Simulation summary

Task: estimate the DFT (r2SCAN) result for Sc2Ti3Sn4 [P21/c, no. 14].
Answer: scandium site moment 0.12 μB

Task: estimate the r2SCAN+U result for MnTiTeO6 [P-31c].
Answer: shear modulus 57.8 GPa, elastic modulus (E) 151 GPa, Poisson ratio (ν) 0.31, crystal density 5.15 g/cm³, incompressibility K 119 GPa and elastic anisotropy index Aᵁ 0.64

Q: What does r2SCAN+rVV10 give for Sr3Y3ScTe8 [R-3m, no. 166]?
A: The N_4d(EF) of Sr in states/(eV·Sr atom) is 0.30, the N_4d(EF) of Y in states/(eV·Y atom) is 0.87, the N_3d(EF) of Sc in states/(eV·Sc atom) is 1.02, the N_5s(EF) of Te in states/(eV·Te atom) is 0.003 and the N_5p(EF) of Te in states/(eV·Te atom) is 0.050.

Q: What does DFT (r2SCAN) give for Ni2Al [Pnma, no. 62]?
A: The DOS at the Fermi level is 0.62 per eV per atom.

Task: estimate the DFT (r2SCAN) result for Zr2FeIr [P4/mmm, no. 123].
Answer: Drude plasma energy ħΩ_p 4.48 eV, square root of the mean-square Fermi velocity 5.01 ×10⁵ m/s, resistivity–mean free path product (ρλ) 13.1 ×10⁻¹⁶ Ω m², min. plasma freq. 4.16 eV, Drude plasma energy (maximum over directions) 4.63 eV and ρλ product along the best axis 11.9 ×10⁻¹⁶ Ω m²

Q: What does r2SCAN+U shifted to the HSE06 gap give for NaMnGe2O6 [C2/c, no. 15]?
A: The refractive index approximately perpendicular to (001) at a wavelength of 589 nm is 1.80, the index of refraction along b at a wavelength of 589 nm is 1.94 and the n(589 nm) at 6° from the a axis is 1.96.

Q: What does r2SCAN+rVV10 give for C8H14I2N2 [Cmce, no. 64]?
A: The effective mass of electrons along the crystallographic c axis is 11 m₀ and the me* along b is 14 m₀.

Measurements on YV2Fe10 (alloy, I4/mmm) find a saturation moment per atom of 1.223 μB (4.2 K, high-field magnetisation extrapolated to zero field).
Task: estimate the DFT (r2SCAN) result for YV2Fe10 [Immm, no. 71].
Answer: net magnetic moment μ 1.52 μB per atom